| Crystal | System | Functional | Remark | Result | experimental value |
|---|---|---|---|---|---|
| HfTaSSe₃ | 2D form, strained -1.6% along both in-plane axes | GGA-PBEsol | doubtful: the k-mesh, or the interpolation on it, may be too coarse | density of states N(E) averaged over approximately EF ± 0.2 eV 0.333 states/eV per atom | - |
| 15R-silicon carbide | +0.5% biaxial strain parallel to (0001) | GFN1-xTB (tight binding) | - | mean atomic volume 11.4 Å³/atom | unstrained SiC (P3m1): volume 10.34 Å³/atom (diffraction) |